Computed values

1. Cs2LiAlSb2 in Ibam, no. 72, gap: HSE06, wavelength: 589, thickness: 500: r2SCAN+rVV10 with independent particles and HSE06's gap, where absorption reaches 1 per μm (remark: by direct transitions alone, 0.38 eV above the indirect gap) threshold energy hν for an absorption coefficient of 1 per micron 1.98 eV
2. Ag2Co2SnS5 in C2, no. 5: r2SCAN maximal altermagnetic spin-splitting energy 0.23 eV, avg. altermagnetic splitting ΔE_avg 0.059 eV, energy of the lowest non-altermagnetic order relative to the lowest altermagnetic order 7.1 meV per magnetic atom
3. HgAu2S2 in P41212, no. 92: r2SCAN+rVV10 formation energy ΔEcp relative to the most competing phases -5 meV per atom
4. lithium thiogallate in I-42d, no. 122: HSE06 theoretical direct band gap 4.26 eV; vs lab value: LiGaS2 (orthorhombic Pna21): band gap = 4.15 eV (single crystal, optical absorption)
5. SrBiO2Br in Cmcm, no. 63: PBE density 6.14 g/cm^3, formation energy ΔEcp relative to the most competing phases -96 meV per atom, atomisation energy per atom 4.29 eV per atom
6. Ni4B3N3 in P3m1, no. 156: r2SCAN largest atomic magnetic moment 0.98 μB, magnetisation μ0M 0.43 T, absolute DOS spin polarization at EF 71 %, energy advantage of parallel spin alignment over the best alternative arrangement 0.0 meV per magnetic atom
7. Be3Cr2F12 in R-3: r2SCAN+U+rVV10 volume 10.0 Å³/atom
8. RbNaSc2O4 in C2/m, no. 12: r2SCAN magnetic moment 0.00 μB/atom
9. BaMg2Au2 in I4/mmm, no. 139: PBE bulk modulus B 44 GPa
10. ZrNi2Be3 in P6/mmm, no. 191: r2SCAN magnetic moment 0.06 μB/atom
11. ReAlGe in I4mm: r2SCAN volume 14.2 Å³/atom
12. potassium hexafluorostannate in Fm-3m, no. 225, no spin: r2SCAN ΔEf -2.94 eV per atom